| Compound | Space group | System | Method | Remark | Result | experiment |
|---|---|---|---|---|---|---|
| Ti5Nb | Pmmm, no. 47 | biaxially strained by +1.2% in the (010) plane | PET-MAD-S 1.6 (machine-learned potential) | - | energy relative to the unstrained cell 1.704 meV/atom; mean in-plane stress, positive in tension 1.383 GPa | - |
| WMoO4 | Cm | - | PBE+D3(BJ) | - | shortest distance from Mo to its first shell of neighbours 2.045 Å; longest distance from Mo to its first shell of neighbours 2.060 Å | - |
| L12-ordered Fe3Pt | - | biaxially strained by +1% in the (001) plane | DFT-PBE | - | magnetic moment 2.10 μB per atom | unstrained Fe0.75Pt0.25 (Pm-3m): saturation moment per atom 2.15 μB |
| CoNiB2 | Pmn21 | - | PET-OMat-S (machine-learned potential) | - | formation energy -0.31 eV per atom | - |
| ZrSe2 | - | freestanding sheet, uniaxial strain εyy = +1.5%, y in-plane and ⊥ shortest lattice vector | DFT-PBEsol | - | energy relative to the unstrained cell 1.830 meV/atom; uniaxial stress, positive in tension 0.972 N/m | - |
| AlB3N4 | Imm2, no. 44 | - | HSE03 | - | theoretical smallest direct gap 3.946 eV | - |
| CoPt2NiGe4 | Pm, no. 6 | +0.8% axial strain in the [100] direction | vdW-DF-C09 | - | volume 14.8 Å³ per atom | - |
| WReSe3Te | P3m1, no. 156 | - | vdW-DF | - | density of states within about 0.2 eV of the Fermi level 0.536 states/eV per atom; spin polarisation near the Fermi level 4.06 %; largest spin moment on one atom 0.146 μB | - |
| WRuIr2 | Pmm2, no. 25 | +1% axial strain in the [001] direction | DFT-PBE | - | volume 14.6 Å³ per atom | - |
| Au4MnO4 | I-42m, no. 121 | - | PBE+rVV10L | - | density of states within about 0.2 eV of the Fermi level 0.410 states/eV per atom; spin polarisation near the Fermi level 59.88 %; largest spin moment on one atom 0.632 μB | - |
| ZrPdNi2Si4 | Pm | +4.5% biaxial strain in the (001) plane | DFT-PBEsol | - | lattice constant a 5.685 Å; lattice constant b 3.783 Å; lattice constant c 10.67 Å; density 6.244 g/cm³; mean distance to the nearest neighbour 2.388 Å; shortest distance from Zr to its first shell of neighbours 2.701 Å | - |
| NaLiSbNbS6 | R3, no. 146 | - | DFT-PBE | - | volume 25.5 Å³ per atom | - |
| In4GaP3As2 | R3m, no. 160 | (0001) in-plane biaxial strain of +2.4%, no out-of-plane cell relaxation | PET-MAD-S 1.6 (machine-learned potential) | - | energy relative to the unstrained cell 13.08 meV/atom; mean in-plane stress, positive in tension 3.211 GPa | - |
| Si4Ge3C | P-43m, no. 215 | - | PET-MAD-S 1.6 (machine-learned potential) | - | volume 18.0 Å³ per atom | - |
| NbHfO4 | Cmmm, no. 65 | under an applied pressure of 8 GPa | DFT-PBEsol | - | density of states within about 0.2 eV of the Fermi level 0.457 states/eV per atom | - |
| β-Li3PO4 | - | (100) in-plane biaxial strain of +1.5%, no out-of-plane cell relaxation | DFT-PBE | without LO-TO splitting | highest zone-center phonon 994 cm⁻¹ | unstrained Li3PO4 (Pmn21): highest zone-centre phonon 1093 cm⁻¹ (powder, infrared absorption) |
| Y4Sc3InN8 | P2/m, no. 10 | +1% axial strain in the [001] direction | PET-MAD-S 1.6 (machine-learned potential) | - | volume 13.2 Å³ per atom | - |
| ordered GaAs0.25Sb0.75 | P-43m, no. 215 | - | PET-MAD-S 1.6 (machine-learned potential) | - | volume 27.3 Å³ per atom | - |
| SnSi5C6 | P3m1 | +1.6% uniaxial strain along [0001] | DFT-PBE | - | electron effective mass 0.43 electron masses | - |
| HfMoTi2O8 | Pmmm, no. 47 | - | DFT (r2SCAN) | - | largest spin moment on one atom 1.683 μB | - |
| AuZn4Al5 | Cm | - | rev-vdW-DF2 | doubtful: it includes the strain energy of another functional's geometry | formation energy 0.01 eV per atom | - |
| ordered K1.5Li0.5O | Pn-3m, no. 224 | - | hybrid DFT (HSE06) | - | theoretical smallest direct gap 2.955 eV | - |
| Sc2InN3 | Immm | +4.5% shear strain between [100] and [010] | hybrid DFT (HSE06) | - | theoretical band gap 2.19 eV | - |
| Sb2OSe2 | P4/nmm, no. 129 | -2% axial strain in the [100] direction | SevenNet-0+D3(BJ) (machine-learned potential) | - | energy relative to the unstrained cell 1.400 meV/atom; uniaxial stress, positive in tension -0.999 GPa | - |